DFT (PBEsol) predicts that a TiVO4(010) slab (#11) (7.3 Å thick) has a largest spin moment on one atom of 0.932 μB.
PBEsol+SOC predicts that hexagonal ZnTe (#186) has a calculated widest gap near the Fermi level of 0.874 eV and a calculated gap between filled and empty levels of 0.874 eV. Experiment gives ZnTe (P63mc) a band gap of 2.3 eV (nanostructure, micro-photoluminescence of single nanowires at room temperature).
HSEsol predicts that a sulfur dopant on an oxygen site (site 3 of 3) in Ba6O5F (#12) (1-in-15 replacement) has a density of states within about 0.4 eV of the Fermi level of 0.167 states/eV per atom.
DFT (r2SCAN) gives Ce substituting for Th in a sheet of Th2S2SeH2 (25% Ce) (remark: doubtful) an ionization potential of 7.53 eV.
PET-OMAD-S (machine-learned potential) predicts that NbRhPtPd (#119) has an elastic constant C44 of 135.9 GPa and a Poisson's ratio (Hill average) of 0.309.
DFT (r2SCAN) predicts that a germanium dopant on a silicon site in Ba5Ga5Si (#187) (1-in-4 replacement) has a lattice constant a of 5.921 Å, a lattice constant c of 10.86 Å, a mean distance from the doped site to its 5 nearest neighbours of 3.462 Å and a change in volume per atom of 0.134 %.
DD-PBE0 gives a neutral hydrogen interstitial defect in Li2MnTeO6 (#5) (calculated in a cell of 30 atoms) a calculated widest gap near the Fermi level of 3.278 eV, a calculated gap between filled and empty levels of 3.278 eV, a net spin moment of the cell of 10 μB and a largest spin moment on one atom of 3.426 μB.
DFT (r2SCAN) predicts that an aluminum dopant on an indium site in Mg2NbRh4In (#123) (1-in-4 replacement) has a density of states within about 0.4 eV of the Fermi level of 0.302 states/eV per atom.
optB88-vdW gives a L12 TaRh3(111) slab (#221) (4.4 Å thick) a work function of 5.24 eV.
PET-OMat-S+D3(BJ) (machine-learned potential) predicts that neutral antisite selenium on the mercury sublattice in HgSe (#62) (supercell size: 32 atoms, chemical potential limit: Hg-rich) has a defect formation energy of 1.06 eV.
DFT (r2SCAN) gives the (110) surface of NbMnIrAl (F-43m) (4.3 Å film) (remark: doubtful) an electron affinity of 4.45 eV.
optB88-vdW gives a sheet of SnPt2Se6 (P-31m) (2 layers) a mean electron mass of 1.21 electron masses.
BEEF-vdW predicts that a neutral ruthenium vacancy in Ru3Ge7 (#229) (supercell size: 40 atoms, chemical potential limit: Ge-rich) (remark: doubtful: it includes the strain energy of another functional's geometry) has a defect formation energy of 1.02 eV.
DFT-LDA predicts that a germanium dopant on a phosphorus site (site 1 of 6) in In4Al3P6Sb (#1) (1-in-12 replacement) (remark: doubtful: it includes the strain energy of another functional's geometry) has a substitution energy of 1.57 eV.
DFT (r2SCAN) predicts that Nb2CrCo (#123) (remark: doubtful: a missing or small moment may come from starting with too little spin, or none) has a lattice constant a of 3.087 Å, a lattice constant c of 6.022 Å, a density of 8.585 g/cm³, a mean distance to the nearest neighbour of 2.649 Å and a mean distance from Nb to its 14 nearest neighbours of 2.828 Å.
hybrid DFT (HSE06) gives a neutral scandium vacancy (4-fold site) in Sc2InN (#63) (32-atom host supercell, chemical potentials taken from the elemental phases) (remark: doubtful: it includes the strain energy of another functional's geometry) a defect formation energy of 3.04 eV.
WC gives Ag6BiAsO8 (#146) a calculated band gap of 0.00 eV.
DFT (r2SCAN) predicts that the (11-20) surface of Pd2NiAu (R-3m) (6.9 Å film) has a net moment of 0.38 μB per atom.
r2SCAN-L predicts that Co substituting for Mg in MgBi2O6 (P42/mnm) (1 in 4) (remark: doubtful) has a net spin moment of the cell of 0.209 μB and a largest spin moment on one atom of 0.270 μB.
hybrid DFT (HSE06) gives a BaMgAuZn(11-20) slab (#160) (7.0 Å thick) a calculated band gap of 0.00 eV.
hybrid DFT (HSE06) predicts that TaV2Ni6Zn3 (#65) has a density of states within about 0.4 eV of the Fermi level of 0.405 states/eV per atom, a shear modulus (Hill average) of 88.80 GPa, a Young's modulus (Hill average) of 229.6 GPa, an energy of mixing from VNi2Zn and TaNi2Zn in the P4/mmm structure of -17.66 meV/atom, a Poisson's ratio (Hill average) of 0.293 and a longitudinal speed of sound in a polycrystal of 5.638 km/s.
DFT (PBEsol) predicts that a ScInN2(11-20) slab (#156) (5.3 Å thick) has a calculated band gap of 0.82 eV.
DFT (PBEsol) gives a Sc3MnAl3Si2(10-10) slab (#189) (11.4 Å thick) (remark: not the ground state) a density of states within about 0.2 eV of the Fermi level of 0.635 states/eV per atom, a spin polarisation near the Fermi level of -41.65 % and a largest spin moment on one atom of 1.376 μB.
DFT-LDA gives a calcium dopant on a magnesium site (next to 4 Ir, 4 Li and 6 Mg) in Li2MgIr (#215) (1-in-8 replacement) a density of states within about 0.4 eV of the Fermi level of 0.340 states/eV per atom.
optB88-vdW gives a CrRh5(10-10) slab (#189) (8.0 Å thick) (remark: doubtful: it includes the strain energy of another functional's geometry) a surface energy of 2.88 J/m².
DFT (PBEsol) gives a rhenium dopant on an aluminum site in CsCl-type RhAl (1-in-16 replacement) a density of states within about 0.4 eV of the Fermi level of 0.490 states/eV per atom, a spin polarisation near the Fermi level of 8.28 %, a net spin moment of the cell of 2.654 μB and a largest spin moment on one atom of 1.419 μB.
hybrid DFT (HSE06) gives a NbCo(10-10) slab (#194) (8.6 Å thick) (remark: doubtful: it includes the strain energy of another functional's geometry) a surface energy of 2.79 J/m².
MS1 gives La2TaIr3Si4 (#115) a density of states within about 0.4 eV of the Fermi level of 0.563 states/eV per atom.
DFT (r2SCAN) gives a PtCu2Al(100) slab (#119) (3.7 Å thick) (remark: doubtful) a density of states within about 0.2 eV of the Fermi level of 0.405 states/eV per atom.
DFT (PBEsol) gives the (110) surface of BaCaZn (P4/nmm) (8.1 Å film) a work function of 2.67 eV.
HISS gives a (110) film of MgSc2Ir (~9 Å thick, indexed on the ordered crystal's axes) a calculated band gap of 0.00 eV.
DFT (PBEsol) gives a neutral platinum vacancy (site 3 of 5) in HfMn3Pt12 (#123) (calculated in a cell of 32 atoms) a density of states within about 0.4 eV of the Fermi level of 0.744 states/eV per atom, a spin polarisation near the Fermi level of 30.93 %, a net spin moment of the cell of 24.72 μB and a largest spin moment on one atom of 3.854 μB.